(10-11) Hf2NbC3 surface (P-3m1, #164), terminated by Hf over C and Hf by DFT-r2SCAN → work function φ 3.1 eV
ScAg2Al (Fm-3m), (100) surface, ending in 2 Ag over ScAl by DFT-r2SCAN → work function φ 4.2 eV
(111) cubic antiperovskite manganese copper nitride surface, terminated by half a plane of N over Mn3Cu by DFT-r2SCAN → work function φ 4.6 eV
(101) BaPdPtSn2 surface (P4/nmm, #129), terminated by PdSn over PtSn by DFT-r2SCAN → work function φ 4.5 eV
ErTiSi (P4/nmm), (101) surface, ending in Ti over 2 Si by DFT-r2SCAN → work function φ 3.6 eV
(112) Y2Rh2In surface (Immm, #71), terminated by Rh over Y by DFT-r2SCAN → work function φ 3.6 eV
hexagonal Ge2Sb2Te5 (P-3m1), (10-10) surface, ending in half a plane of Ge2Te over SbTe2 by r2SCAN+rVV10 → work function φ 4.7 eV; vs lab value: Ge2Sb2Te5 (metastable rock salt, Fm-3m): work function = 5.1 eV (film, (111) face, laser photoemission)
(210) Sc2Rh5GaB2 surface (P4/mbm, #127), terminated by Rh2B2 over Rh by DFT-r2SCAN → work function φ 4.8 eV